| compound | space group | system | theory | remark | theoretical band gap [eV] | measured |
|---|---|---|---|---|---|---|
| VH4O2Cl2 | C2/m | - | RS-DDH | not the ground state | 5.06 | - |
| CrFeIr₂ | I4̄m2 | - | r²SCAN | - | 0.00 | - |
| SnAgGe | F4̄3m | - | HSE | - | 0.00 | - |
| CuGaSnSe₄ | I4̄ | keeping the CuAlSnSe₄ lattice | r²SCAN+D3(BJ) | - | 0.79 | unstrained CuGaSnSe4 (tetragonal): band gap = 1.42 eV |
| Ba₃Hf₂O₇ | I4/mmm | (100) biaxial strain, ε∥ = +1.5%, ε⊥ = 0 | GW (G₀W₀@r²SCAN) | - | 5.02 | - |
| RhPdO2 | R-3m | - | vdW-DF3-opt1 | - | 0.00 | band gap = 0 eV (metallic, no gap) |
| MgGaAlSeS₂Te | P1 | (001) biaxial strain, ε∥ = +1.6%, ε⊥ = 0 | LDA | - | 1.92 | - |
| NbRu₂ | I4/mmm | keeping the MoRu₂ lattice | HISS+SOC | - | 0.00 | - |